ordered Sc₀.₅Al₀.₅N (P3m1), neutral Alᵢ center, supercell size: 36 atoms by DFT (PBE) -> calculated width of the largest electronic gap close to EF 1.440 eV, calculated energy separation between the highest filled and lowest empty states 0.000 eV
β-GaSe, Zn_{Ga} center, 1-in-16 doping, with -0.8% equibiaxial strain parallel to (0001) by PBE+D3(BJ) (remark: doubtful: the moment doesn't fit the electron count, so bands are partly filled on this k-mesh) -> calculated width of the largest electronic gap close to EF 0.807 eV, calculated energy separation between the highest filled and lowest empty states 0.000 eV [observed: undoped GaSe (P63/mmc): band gap = 1.98 eV (295 K, optical absorption)]
GaAl₂B₂N₅ (R3m), Si_{B} center (site 2 of 2), 12.5% Si substitution by DFT (PBEsol) -> calculated width of the largest electronic gap close to EF 1.664 eV, calculated energy separation between the highest filled and lowest empty states 0.000 eV
ordered MoS₀.₅Se₁.₅ (P3m1), I_{S} center, 1/4 substitution by DFT-LDA -> calculated width of the largest electronic gap close to EF 0.464 eV, calculated energy separation between the highest filled and lowest empty states 0.000 eV
aluminum selenide (Al₂Se₃) (R3), neutral v_{Se} center (site 3 of 4), supercell size: 40 atoms by DFT (PBEsol) (remark: doubtful) -> calculated width of the largest electronic gap close to EF 0.750 eV [observed: undoped Al2Se3 (α): band gap = 3.1 eV]
ZnCd3O4 (P-43m), neutral Zn vacancy, 32-atom cell by DFT (r2SCAN) (remark: doubtful: the moment doesn't fit the electron count, so bands are partly filled on this k-mesh) -> calculated width of the largest electronic gap close to EF 0.452 eV, calculated energy separation between the highest filled and lowest empty states 0.000 eV [observed: undoped ZnCd3O4 (alloy, Fm-3m): optical gap = 2.8 eV]
GaAl₅P₂As₄ (Cm), neutral Asᵢ center, supercell size: 36 atoms by DFT (PBE) -> calculated width of the largest electronic gap close to EF 0.648 eV, calculated energy separation between the highest filled and lowest empty states 0.000 eV
MgZnGeO₄ (Imma) by SCAN -> calculated width of the largest electronic gap close to EF 2.651 eV, calculated energy separation between the highest filled and lowest empty states 2.651 eV
β-NaS (P6₃/mmc), neutral S_{Na} center (site 2 of 2), supercell size: 32 atoms by DFT (PBEsol) -> calculated width of the largest electronic gap close to EF 0.732 eV, calculated energy separation between the highest filled and lowest empty states 0.000 eV
ordered AlSe₀.₅S₀.₅ (R3m), neutral v_{Al} center (site 1 of 4), supercell size: 32 atoms by hybrid DFT (HSE06) (remark: doubtful) -> calculated width of the largest electronic gap close to EF 1.091 eV, cell spin magnetic moment 0.500 Bohr magnetons, max. atomic spin moment ms 0.024 Bohr magnetons
epsilon-MoO₃ by HSE03 -> calculated width of the largest electronic gap close to EF 3.039 eV, calculated energy separation between the highest filled and lowest empty states 3.039 eV [observed: MoO3 (Pnma): band gap = 2.9 eV]
cubic perovskite BaZrO₃, neutral Ba_{Zr} center, supercell size: 40 atoms by DFT (PBE) -> calculated width of the largest electronic gap close to EF 3.005 eV, calculated energy separation between the highest filled and lowest empty states 0.000 eV [observed: undoped BaZrO3 (perovskite, Pm-3m): band gap = 5.0 eV (powder, optical spectroscopy)]